| compound | symmetry | system | method | theoretical band gap [eV] | experimental value |
|---|---|---|---|---|---|
| In9Ga3Se6TeS5 | P31m, trigonal | -3% equibiaxial strain in (0001), other strain components zero | PBE0@PBE | 2.47 | - |
| Na4SrS2F2 | P4/mmm, tetragonal | - | HSE06@PBE | 2.69 | - |
| intermetallic Pt2Ru3 | I4/mmm, tetragonal | - | GGA-PBE | 0.00 | - |
| Ca3S2Se | P-6m2, hexagonal | - | HSE06@PBE | 2.93 | - |
| GeSi7 | Pm | - | PBE0@PBE | 1.47 | - |
| Sn3Ge2SiN8 | Pm, monoclinic | +2% equibiaxial strain in (001) | PBE0@PBE | 2.90 | - |
| platinum telluride (PtTe2) | - | sheet | HSEsol | 1.13 | - |
| cadmium zinc selenide (CdZn2Se3) | P3m1, trigonal | - | DFT-LDA | 0.71 | - |
| tungsten molybdenum selenide (W3MoSe8) | Pmm2, orthorhombic | -1.5% equibiaxial strain in (010) | vdW-DF-cx | 0.82 | - |
| Nb4AsP3 | P1 | - | HSEsol | 0.00 | - |
| cadmium zinc selenide (CdZnSe2) | R3m, rhombohedral | using the CdZnS2 cell parameters | r2SCAN meta-GGA | 1.60 | unstrained CdZnSe2 (alloy, F-43m): band gap = 2.1 eV (experimental value quoted from Adachi's 2009 compilation) |
| SnSi2O6 | C2, monoclinic | - | GW (G0W0 from PBE) | 6.18 | - |
| scandium copper selenide (ScCu3Se3) | R-3, rhombohedral | - | PBE0 | 2.40 | - |
| HfZrGeSiS8 | I-4, tetragonal | - | HSE06@PBE | 1.10 | - |
| hexagonal BaTiS3 | P6_3/mmc, hexagonal | uniaxially strained by -1% along [1-100] | GGA-PBE | 0.00 | unstrained BaTiS3 (P63/mmc): band gap = 0.27 eV (lowest infrared absorption edge) |
| K2NiF4-type Ba2PbO4 | - | - | HSE06@PBE | 2.21 | band gap = 1.7 eV (tetragonal, powder) |